DFT results

Compound, Space group, Case, experiment, Theory, Result
Sr₂MgIn₈, No. 123, -, -, DFT-r2SCAN, ε′(633 nm) -22; imaginary permittivity ε″ at 633 nm 15
Na₅AuSe₁₂, No. 4, -, volume = 26.40 Å³/atom (diffraction), r²SCAN+rVV10, average volume per atom 26.0 Å3/atom
SnV₃O₉, No. 9, -, -, DFT-HSE06, maximum magnitude of the atomic-sphere moment μ(V) 0.63 μ_B
FeGa2SnO6, P1, 119Sn Mössbauer spectrum, -, DFT-r2SCAN, Sn isomer shift relative to CaSnO₃ or SnO₂ 0.29 mm/s; electric quadrupole splitting at the tin nucleus -0.36 mm/s; main component V_zz of the EFG tensor at Sn 4.29 ×10²¹ V/m²; tin electric field gradient (EFG) asymmetry parameter 0.24